GGA-PBEsol run on Al5AsGaP5 in P3m1, No. 156, Zn on the Al site (Zn(Al)) (site 4 of 5), site fraction 1/20 finished: computed widest gap near the Fermi level = 1.159 eV, computed gap between filled and empty levels = 0.000 eV
GGA-PBEsol run on monoclinic BaCO3 in P21/m, neutral Cu interstitial, 40-atom cell finished: computed widest gap near the Fermi level = 1.786 eV, computed gap between filled and empty levels = 0.392 eV
r2SCANh run on Ge2As2Te5 in P-3m1, Bi substituting for As, 1 in 8 finished: computed widest gap near the Fermi level = 0.624 eV, computed gap between filled and empty levels = 0.624 eV
HSE06+D3(BJ) run on Hf4S3Se7Sn in P3m1, No. 156 finished: computed widest gap near the Fermi level = 0.927 eV, computed gap between filled and empty levels = 0.927 eV
HSE run on In3GaAl4N8 in P3m1 finished: computed widest gap near the Fermi level = 1.447 eV, computed gap between filled and empty levels = 1.447 eV
M05-2X run on Hf4S3Se5 in P3m1, Sb substituting for Se (site 4 of 5), 1 in 20 (remark: doubtful: a missing or small moment may come from starting with too little spin, or none) finished: computed widest gap near the Fermi level = 0.273 eV, computed gap between filled and empty levels = 0.000 eV, net spin moment of the cell = 0.000 μB, largest spin moment on one atom = 0.000 μB
MS-PBEl run on stannite CuInS4Zn2 finished: computed widest gap near the Fermi level = 1.102 eV, computed gap between filled and empty levels = 1.102 eV
HSE run on CdPbS3Sn in P3m1, No. 156, neutral antisite S on the Pb sublattice (S(Pb)), cell size N_atoms = 24 finished: computed widest gap near the Fermi level = 1.255 eV, computed gap between filled and empty levels = 1.255 eV
evGW0@r2SCAN run on cotunnite HfO2 in Pnma, Co substituting for Hf, 25% Co (remark: doubtful: the cells may be in different spin or electronic states, so their differences needn't come from the stated change) finished: computed widest gap near the Fermi level = 1.783 eV, computed gap between filled and empty levels = 1.783 eV; vs measured: undoped HfO2 (phase not stated): band gap = 5.8 eV
DD-RSH-CAM run on CuBC4N4 (copper(I) tetracyanoborate) in P-43m, No. 215, Zn on the N site (Zn(N)), site fraction 1/16 finished: computed widest gap near the Fermi level = 3.403 eV, computed gap between filled and empty levels = 3.403 eV, net spin moment of the cell = 3 μB, largest spin moment on one atom = 0.909 μB
BEEF-vdW run on monoclinic arsenic telluride, Bi on the Te site (Bi(Te)) (site 1 of 3), dopant: Bi, 5.56% (remark: doubtful: it relaxed to a cell whose proportions differ from the given one's by over 8%) finished: computed widest gap near the Fermi level = 0.460 eV, computed gap between filled and empty levels = 0.000 eV; vs measured: undoped As2Te3 (monoclinic, C2/m): band gap = 1.0 eV (0 K)
DD-RSH-CAM run on FrAt in Pm-3m finished: computed widest gap near the Fermi level = 4.385 eV, computed gap between filled and empty levels = 4.385 eV
GGA-PBEsol run on Al2GaN4Y in Pm, No. 6 finished: computed widest gap near the Fermi level = 2.060 eV, computed gap between filled and empty levels = 2.060 eV
r2SCAN+rVV10 run on F6GeK2Mn in R-3, No. 148, Al on the Ge site (Al(Ge)), site fraction 1/4 finished: computed widest gap near the Fermi level = 2.030 eV
B1WC run on Hg2S3Se3Zn4 in P1, No. 1, Mg on the Zn site (Mg(Zn)) (site 2 of 4), site fraction 1/8 finished: computed widest gap near the Fermi level = 1.409 eV, computed gap between filled and empty levels = 1.409 eV
r²SCAN run on Ca5MnSe6 in C2/m, No. 12, As on the Se site (As(Se)) (site 2 of 2), site fraction 1/18 finished: computed widest gap near the Fermi level = 1.261 eV, computed gap between filled and empty levels = 0.306 eV
r²SCAN run on Ca4Bi2O in I4/mmm, Ge substituting for Bi, 1 in 10 finished: computed widest gap near the Fermi level = 1.099 eV, computed gap between filled and empty levels = 0.000 eV
AM05 run on Al3As4Ga4P3 in R3m, No. 160 finished: computed widest gap near the Fermi level = 1.147 eV, computed gap between filled and empty levels = 1.147 eV
HSE run on Cd2Se3TeZn2 in Pm, No. 6, Tl on the Cd site (Tl(Cd)) (next to 4 Se), dopant: Tl, 12.5% (remark: doubtful) finished: computed widest gap near the Fermi level = 0.502 eV
HSE run on K4ZnSb2 in R-3m, Ag substituting for Zn, 1 in 4 (remark: doubtful: differences from other cells or methods may come from unequal k-meshes, smearings or other settings) finished: computed widest gap near the Fermi level = 0.916 eV
HSE run on GaIn3P4 in I212121, No. 24, neutral missing P atom (v(P)) (next to 2 Ga and 2 In), cell size N_atoms = 32 finished: computed widest gap near the Fermi level = 0.605 eV, computed gap between filled and empty levels = 0.000 eV; vs measured: In0.75Ga0.25P (P63mc): band gap = 1.6 eV (nanostructure, 10 K, photoluminescence assigned to band-to-band emission)
mBEEF run on Pb5S2Se3 in C2/m, No. 12, neutral Cu in an interstitial position (Cu(i)), cell size N_atoms = 30 finished: computed widest gap near the Fermi level = 0.764 eV, computed gap between filled and empty levels = 0.000 eV
TASK run on Ga4Al2As5Sb in P1, C substituting for As (site 2 of 5), 1 in 10 finished: computed widest gap near the Fermi level = 1.198 eV, computed gap between filled and empty levels = 0.000 eV
HSE run on In2Al4PAs5 in Cm finished: computed widest gap near the Fermi level = 1.954 eV, computed gap between filled and empty levels = 1.954 eV
HSE06+D3(BJ) run on β-selenium dioxide finished: computed widest gap near the Fermi level = 5.193 eV, computed gap between filled and empty levels = 5.193 eV
B3LYP run on Hf3PtS8 in C2/m, No. 12, As on the S site (As(S)) (site 3 of 4), site fraction 1/24 (remark: doubtful) finished: computed widest gap near the Fermi level = 1.133 eV
r²SCAN run on La2O5Zr in Cmcm, No. 63, Ca on the La site (Ca(La)), site fraction 1/8 finished: computed widest gap near the Fermi level = 3.432 eV, computed gap between filled and empty levels = 0.696 eV
TASK run on γ-InSe in R3m, Y substituting for In (site 1 of 2), 1 in 14 finished: computed widest gap near the Fermi level = 0.792 eV, computed gap between filled and empty levels = 0.792 eV; vs measured: undoped InSe (γ, R3m): band gap = 1.25 eV (single crystal, 298 K, PL peak energy, exfoliated multilayer flake about 20 nm thick, photoluminescence)
HSE06+D3(BJ) run on LaHCl2 in R3m, neutral Cl vacancy (site 2 of 2), 28-atom cell finished: computed widest gap near the Fermi level = 3.654 eV, computed gap between filled and empty levels = 1.286 eV, net spin moment of the cell = 1 μB, largest spin moment on one atom = 0.055 μB
mBJ run on brownmillerite dicalcium aluminate finished: computed widest gap near the Fermi level = 5.857 eV, computed gap between filled and empty levels = 5.857 eV
HSE run on Li12Nb4PO13 in P1 (remark: doubtful) finished: computed widest gap near the Fermi level = 0.753 eV
r²SCAN run on MoS3Se5W3 in P3m1, No. 156, neutral missing S atom (v(S)) (site 2 of 3), cell size N_atoms = 36 finished: computed widest gap near the Fermi level = 0.237 eV, computed gap between filled and empty levels = 0.089 eV